Simulation summary

Crystal  Symmetry  Case  observed  Theory  Remark  Result
AuPd2  I4/mmm  Zr incorporated on the Au sublattice, on 1 of 9 sublattice sites  -  HSE06  doubtful  substitution energy -4.3 eV
Mo3NiRu2 (11-20)  P-6m2  6.8 Å thick layer  -  r2SCAN+rVV10  -  density of states within about 0.2 eV of the Fermi level 1.006 states/eV per atom
IrLaNSi  P4/nmm  Ga incorporated on the Si sublattice, on 1 of 8 sublattice sites  -  r2SCAN+D3(BJ)-ATM+SOC  -  density of states within about 0.4 eV of the Fermi level 0.326 states/eV per atom
AgSSeY (0 0 1)  P21  13.0 Å thick layer  -  PBEsol  -  electron affinity 4.5 eV
Mn2Si2Y (1 0 0)  I4/mmm  5.8 Å thick layer  -  vdW-DF-C09  doubtful: it includes the strain energy of another functional's geometry  surface energy 2.6 J/m²
CuSc6Te2  P-62m  -  -  r²SCAN  -  density of states within about 0.4 eV of the Fermi level 1.008 states/eV per atom; shear modulus (Hill average) 47.59 GPa; Young's modulus (Hill average) 118.2 GPa; elastic constant C11 138.4 GPa; elastic constant C12 55.57 GPa; elastic constant C13 46.02 GPa
I2La2Sn  P-3m1  2D slab, 1-layer slab  -  rVV10  -  formation energy -1.3 eV per atom
Fe3Ir  Fm-3m  Co substituting for Fe (next to 8 Fe), 1 in 24  -  mBEEF  doubtful: it includes the strain energy of another functional's geometry  substitution energy -0.3 eV
Heusler Co2MnSi  Fm-3m  Ca incorporated on the Mn sublattice, on 1 of 8 sublattice sites  -  HSE06  doubtful: it includes the strain energy of another functional's geometry  substitution energy 3.2 eV
Nb2S (1 0 0)  C2/m  13.6 Å thick layer  -  r2SCAN+SOC  -  density of states within about 0.2 eV of the Fermi level 0.494 states/eV per atom
Mg2GeO4  Fddd  -  -  MACE-MPA-0+D3(BJ) (machine-learned potential)  -  lowest optical phonon at the zone centre (negative if imaginary) 35.06 cm⁻¹
C2GaMgV4  P-6m2  neutral C vacancy defect, pure-element reservoirs, 32-atom supercell  -  BEEF-vdW  doubtful: it includes the strain energy of another functional's geometry  formation energy 2.7 eV
Br2Cl4Cs2Te (1 0 0)  I4/mmm  11.3 Å thick layer  -  r2SCAN+D4  -  ionization potential 6.5 eV
CCrGeMn2 (1 0 0)  I4/mcm  5.2 Å thick layer  -  HSE03  doubtful  work function 3.9 eV
PtRhSi2Y  Cmme  Zr incorporated on the Y sublattice, on 1 of 6 sublattice sites  -  r²SCAN  -  lattice constant a 5.786 Å; lattice constant b 5.791 Å; lattice constant c 9.890 Å; mean distance from the doped site to its 16 nearest neighbours 3.155 Å; change in volume per atom -0.953 %
Na5HCl4  I4/mmm  -  -  HSE06  -  formation energy -1.6 eV per atom
NiAu6Cu5  Immm  (001) surface, 17.9 Å film  -  EAM (force field)  -  surface energy 1.3 J/m²
BaGeMg  Cmcm  -  BaGeMg (P4/nmm): volume = 28.42 Å³/atom (diffraction)  r²SCAN  -  volume 31 Å³ per atom
CsCl-type nickel monoaluminide  -  -  volume = 11.96 Å³/atom (diffraction)  PBEsol  -  volume 12 Å³ per atom
Cd4ZnS3Se2  Cm  -  -  BEEF-vdW  -  calculated band gap 0.9 eV
Au3CaZn3  P63/m  -  -  PET-OMat-S (machine-learned potential)  without LO-TO splitting  highest zone-center phonon frequency 198 cm⁻¹
VP2O7  P21  -  -  PBEsol  -  density of states within about 0.4 eV of the Fermi level 0.340 states/eV per atom; spin polarisation near the Fermi level 99.24 %; largest spin moment on one atom 0.860 μB
Ba2CdP2  Cmc21  (100) surface, 8.9 Å film  -  PBEsol  -  surface energy 0.8 J/m²
AsF6In (11-20)  R-3  7.6 Å thick layer  -  HISS+SOC  -  electron affinity 3.1 eV